Calculated properties

1. NbTeIBr2 (P2/c): r2SCAN+rVV10 E$_{f}$ -0.79 eV atom⁻¹
2. Na2C2O4(CO3) (P-1): DFT (r2SCAN) mass per unit volume 1.93 g cm⁻³, E$_{coh}$ 5.33 eV atom⁻¹
3. TiNi$_{4}$Si (#65): DFT (r2SCAN) shear modulus μ 95 GPa, Young's modulus E 248 GPa
4. As$_{2}$Se$_{2}$S (#14): HSE06+D3 magnetic moment per atom 0.00 Bohr magnetons per atom
5. LiSr$_{4}$B$_{3}$N$_{6}$ (#229): DFT (PBE) E$_{f}$ -1.08 eV atom⁻¹
6. Na3Fe(CO3)(PO4) (P21/m): r2SCAN+U volume per atom 11.6 Å³/atom; vs experiment: volume = 11.69 Å³/atom (diffraction)
7. La$_{4}$YS$_{4}$Cl (#12): DFT (r2SCAN) E$_{f}$ -2.28 eV atom⁻¹
8. CsCuHfS$_{3}$ (#63): DFT (PBE) magnetic moment per atom 0.00 Bohr magnetons per atom
9. Tl$_{3}$SbS$_{4}$ (#217): DFT (r2SCAN) mass per unit volume 6.10 g cm⁻³, E$_{coh}$ 2.95 eV atom⁻¹; vs experiment: Tl3SbS4 (P1): density = 6.45 g/cm³ (X-ray density, X-ray diffraction)
10. Lu$_{3}$MgH$_{4}$ (#123): DFT (r2SCAN) mass per unit volume 7.98 g cm⁻³, ΔE vs. competing phases 16 meV per atom, E$_{coh}$ 3.57 eV atom⁻¹, N(E$_{F}$) 0.30 per eV per atom
11. rhombohedral ZnMnTi2O6 (R3): DFT (r2SCAN) bulk modulus 183 GPa
12. TlHg$_{2}$InTe$_{4}$ (#121): DFT (PBE) mass per unit volume 6.27 g cm⁻³, ΔE vs. competing phases 85 meV per atom, E$_{coh}$ 1.98 eV atom⁻¹, N(E$_{F}$) 0.11 per eV per atom
13. pyrochlore Lu$_{2}$V$_{2}$O$_{7}$ (#227): r2SCAN+U E$_{f}$ -3.18 eV atom⁻¹
14. K$_{3}$Cu$_{3}$Mn$_{2}$O$_{10}$ (#8): r2SCAN+U mass per unit volume 4.17 g cm⁻³, ΔE vs. competing phases -5 meV per atom
15. NaHSe (#9): an optimally tuned hybrid (PBE-based, with a spin-orbit correction) calculated band gap indirectness (E$_{dir}$ − E$_{g}$) from the optimally tuned hybrid 0.00 eV
16. Mg$_{5}$N$_{2}$TeCl$_{2}$ (#139): r2SCAN+rVV10 bulk modulus 42 GPa
17. PrPt$_{2}$Al$_{5}$ (#71): DFT (r2SCAN) mass per unit volume 7.51 g cm⁻³, N(E$_{F}$) 0.26 per eV per atom
18. Cs$_{2}$GeBr$_{6}$ (#225): HSEsol magnetic moment per atom 0.00 Bohr magnetons per atom
19. CsCaI3 (Pm-3m): r2SCAN+rVV10 magnetic moment per atom 0.00 Bohr magnetons per atom
20. NaOH (#62): DFT (PBE) bulk modulus 20 GPa
21. Pb2HfTiO6 (R3m): hybrid DFT (HSE06) magnetic moment per atom 0.00 Bohr magnetons per atom
22. RbPd$_{2}$Sb$_{2}$ (#139): DFT (r2SCAN) volume per atom 28.0 Å³/atom
23. YbAuAs (#194): DFT (r2SCAN) magnetic moment per atom 0.00 Bohr magnetons per atom
24. VNCl (#59): r2SCAN+rVV10 mass per unit volume 3.60 g cm⁻³, ΔE vs. competing phases 110 meV per atom, E$_{coh}$ 4.96 eV atom⁻¹, N(E$_{F}$) 0.27 per eV per atom